{"formula": "Na2In2SiS6", "sg": "Cc", "case": "neutral sodium vacancy (5-fold site), supercell of 44 atoms", "lab value": "undoped Na2In2SiS6 (monoclinic, Cc): band gap 3.27 eV", "xc": "HISS", "computed maximum gap around the Fermi energy [eV]": 2.149, "computed energy gap between occupied and unoccupied states [eV]": 1.716, "M_tot per cell [Bohr magnetons]": 1, "largest local spin magnetic moment μ_spin [Bohr magnetons]": 0.412}
{"formula": "Be2HgZn3Te6", "sg": "Cm", "case": "neutral tellurium vacancy (site 1 of 6), supercell of 36 atoms", "xc": "HLE16", "computed maximum gap around the Fermi energy [eV]": 1.597, "computed energy gap between occupied and unoccupied states [eV]": 1.597}
{"formula": "Na5MoNO4", "sg": "Cmcm", "xc": "RS-DDH", "computed maximum gap around the Fermi energy [eV]": 5.558, "computed energy gap between occupied and unoccupied states [eV]": 5.558}
{"formula": "KNaHgTe2", "sg": "I-4m2", "xc": "LDA", "computed maximum gap around the Fermi energy [eV]": 0.204, "computed energy gap between occupied and unoccupied states [eV]": 0.204}
{"formula": "lanthanum vanadate", "sg": "P21/c", "case": "iridium dopant on a vanadium site, 1 of 4 replaced", "lab value": "undoped LaVO4 (monoclinic monazite, P21/c): band gap 3.5 eV (powder)", "xc": "PBEsol", "remark": "doubtful", "computed maximum gap around the Fermi energy [eV]": 1.397}
{"formula": "Zr3S2Se4", "case": "neutral sulfur on the selenium site (site 2 of 2) in a sheet, supercell of 27 atoms", "xc": "PBEsol", "computed maximum gap around the Fermi energy [eV]": 0.501, "computed energy gap between occupied and unoccupied states [eV]": 0.501}
{"formula": "LiLa2FeO6", "sg": "R-3", "case": "beryllium dopant on an iron site, 1 of 4 replaced", "xc": "TPSSh", "remark": "not the ground state", "computed maximum gap around the Fermi energy [eV]": 1.575, "computed energy gap between occupied and unoccupied states [eV]": 1.575, "M_tot per cell [Bohr magnetons]": 6, "largest local spin magnetic moment μ_spin [Bohr magnetons]": 2.508}
{"formula": "CdZn3O4", "sg": "Pmn21", "case": "magnesium dopant on a cadmium site, 1 of 4 replaced", "lab value": "CdZn3O4 (alloy, P63mc): band gap 2.46 eV (film, near-band-edge luminescence)", "xc": "PBEsol", "computed maximum gap around the Fermi energy [eV]": 0.521, "computed energy gap between occupied and unoccupied states [eV]": 0.521}
{"formula": "Pb2SnSTe2", "sg": "P3m1", "xc": "PBEsol", "computed maximum gap around the Fermi energy [eV]": 0.261, "computed energy gap between occupied and unoccupied states [eV]": 0.261}
{"formula": "Te2Se", "case": "atomically thin sheet", "xc": "r2SCAN", "computed maximum gap around the Fermi energy [eV]": 0.907, "computed energy gap between occupied and unoccupied states [eV]": 0.907}
{"formula": "HfGe2SiO8", "sg": "Pm", "case": "silver dopant on a silicon site, 1 of 4 replaced", "xc": "HSE06", "computed maximum gap around the Fermi energy [eV]": 1.818, "computed energy gap between occupied and unoccupied states [eV]": 1.662, "M_tot per cell [Bohr magnetons]": 1, "largest local spin magnetic moment μ_spin [Bohr magnetons]": 0.293}
{"formula": "CdZn6S7", "sg": "R3m", "case": "Hg substituting for Zn (site 2 of 6), 1 in 18", "xc": "SG4", "computed maximum gap around the Fermi energy [eV]": 1.480, "computed energy gap between occupied and unoccupied states [eV]": 1.480}